DFT results

PBE0 run on tetragonal EuVO₄ (space group #141) finished: spin contribution to the Eu magnetic moment = 5.90 μB
vdW-DF2 run on 2H-SnS₂ finished: C33 = 24.3 GPa, C44 = 7.0 GPa, C66 = 34.6 GPa [experiment: C33 39 GPa (2H (also labelled 1T), trigonal berndtite, single crystal, 295 K, rho*v_L^2 from time-domain Brillouin scattering velocity)]
LC-ωPBE run on CaWO₄ (space group #88), on the r2SCAN structure finished: calculated VBM–CBM gap = 11.39 eV
DFT-PBE run on NaH (space group Fm-3m) finished: formation energy = -0.20 eV per atom [experiment: formation enthalpy -56.6 kJ/mol (NaCl type, 298 K)]
DFT (r2SCAN) run on SiI₄ (space group #205) finished: lattice constant a = 12.305 Å [experiment: a = 12.01 Å (cubic)]
optB88-vdW run on calomel (HgCl) (remark: without LO-TO splitting) finished: maximum zone-center phonon frequency (no LO-TO splitting) = 254 cm⁻¹ [experiment: highest zone-centre phonon 275 cm⁻¹ (Raman scattering)]
B3LYP run on KBO₂ (space group #167) finished: formation energy = -2.52 eV per atom [experiment: formation enthalpy -982 kJ/mol (trigonal)]
vdW-DF3-opt2 run on L21 Ru₂VSi finished: spin contribution to the V magnetic moment = 0.78 μB
HSE06 with spin-orbit coupling run on chalcopyrite CuGaSe₂, on the r2SCAN structure finished: calculated smallest direct gap = 1.29 eV [experiment: band gap 1.7 eV (experimental value quoted from Samanta)]
revPBE+D3 run on BaSi2O5 (space group Pnma) finished: lattice constant a = 13.603 Å, unit-cell parameter b = 7.717 Å, c lattice constant = 4.605 Å [experiment: a = 13.53, b = 7.69, c = 4.63 Å (diffraction, on the paper's own axes)]
r2SCANh run on K2EuSiSe5 (space group P21/c) finished: spin contribution to the Eu magnetic moment = 6.92 μB
r2SCAN+D4 run on TlTaS₃ (space group #62) finished: lattice constant a = 9.254 Å, unit-cell parameter b = 3.509 Å, c lattice constant = 14.336 Å [experiment: a = 9.228, b = 3.503, c = 14.209 Å (diffraction, on the paper's own axes)]